First-principles data

Task: estimate the r²SCAN result for Pt₉MnZr₂ (P4/mmm).
Answer: a-axis length 3.995 Å, c-axis lattice parameter 11.92 Å, density 17.40 g/cc and avg. NN distance r_NN 2.802 Å

Task: estimate the GGA-PBEsol result for Mn₂LaGe₂N (Cmmm).
Answer: a-axis length 5.652 Å, unit cell dimension b 5.658 Å, c-axis lattice parameter 5.515 Å, density 7.683 g/cc and avg. NN distance r_NN 2.294 Å

Task: estimate the r²SCAN result for Al₃PdRh₂Hf₃ (P6̄2m) (-3% equibiaxial strain in (0001)).
Answer: a-axis length 6.916 Å, c-axis lattice parameter 3.610 Å, density 10.31 g/cc, avg. NN distance r_NN 2.622 Å, shortest Pd nearest-neighbour distance 2.524 Å and maximum distance from Pd to its first-shell neighbors 2.524 Å

Task: estimate the HSE result for ordered HfSi₀.₅Ge₀.₅O₄ (Pmma) (remark: doubtful: two programs disagree under PBEsol).
Answer: a-axis length 6.383 Å, c-axis lattice parameter 13.11 Å and mean Hf-site bond distance (CN = 6) 2.052 Å

Q: What does r²SCAN give for CuSrSeF (P4/nmm) (+0.75% equibiaxial strain in (001))?
A: The a-axis length is 4.084 Å, the c-axis lattice parameter is 8.773 Å, the density is 5.653 g/cc, the avg. NN distance r_NN is 2.501 Å, the shortest Cu nearest-neighbour distance is 2.518 Å and the maximum distance from Cu to its first-shell neighbors is 2.518 Å.
Experimentally, unstrained CuSrSeF (P4/nmm) has a = 4.063, c = 8.842 Å (diffraction).

Q: What does GGA-PBEsol give for CoRh₅ (P3̄m1) (+0.5% equibiaxial strain in (0001))?
A: The a-axis length is 2.666 Å, the c-axis lattice parameter is 12.83 Å, the density is 12.05 g/cc, the avg. NN distance r_NN is 2.609 Å, the shortest Rh nearest-neighbour distance is 2.551 Å and the maximum distance from Rh to its first-shell neighbors is 2.688 Å.

Q: What does HSE06+D3 give for ordered GaTe₀.₅Se₀.₂₅S₀.₂₅ (Pm) (uniaxially strained by +2% along [010])?
A: The a-axis length is 6.657 Å, the unit cell dimension b is 3.978 Å, the c-axis lattice parameter is 8.488 Å, the density is 4.846 g/cc, the avg. NN distance r_NN is 2.466 Å and the shortest S nearest-neighbour distance is 2.340 Å.

Q: What does r²SCAN give for UCs₂O₂Cl₄ (C2/m) (+2.25% equibiaxial strain in (001))?
A: The a-axis length is 12.28 Å, the unit cell dimension b is 7.887 Å, the c-axis lattice parameter is 5.761 Å, the density is 4.107 g/cc and the avg. NN distance r_NN is 2.523 Å.
Experiment gives UCs2O2Cl4 (C2/m) a = 11.829, b = 7.648, c = 5.781 Å (single crystal, 100 K, single-crystal X-ray diffraction, on the paper's own axes).

Task: estimate the GGA-PBEsol result for CoUAs₂ (P4/nmm).
Answer: a-axis length 3.913 Å, c-axis lattice parameter 8.809 Å, density 11.00 g/cc and avg. NN distance r_NN 2.605 Å
Experiment gives it a = 3.962, c = 9.149 Å (diffraction).

Q: What does r²SCAN give for KAsS₃ (Immm)?
A: The a-axis length is 7.041 Å, the unit cell dimension b is 8.383 Å, the c-axis lattice parameter is 9.492 Å, the density is 2.492 g/cc and the avg. NN distance r_NN is 2.405 Å.

Q: What does r²SCAN give for BiPd₅ (Cmme) (uniaxially strained by +0.75% along [100])?
A: The a-axis length is 5.775 Å, the unit cell dimension b is 7.854 Å, the c-axis lattice parameter is 8.680 Å, the density is 12.50 g/cc, the avg. NN distance r_NN is 2.803 Å and the shortest Pd nearest-neighbour distance is 2.784 Å.

Q: What does r²SCAN give for Hf₅Ge₃ (P6₃/mcm) (-0.5% equibiaxial strain in (0001))?
A: The a-axis length is 7.903 Å, the c-axis lattice parameter is 5.536 Å, the density is 12.31 g/cc, the avg. NN distance r_NN is 2.721 Å, the shortest Ge nearest-neighbour distance is 2.705 Å and the maximum distance from Ge to its first-shell neighbors is 3.273 Å.
Experiment gives unstrained Hf5Ge3 (hexagonal, P63/mcm) a = 7.9 Å.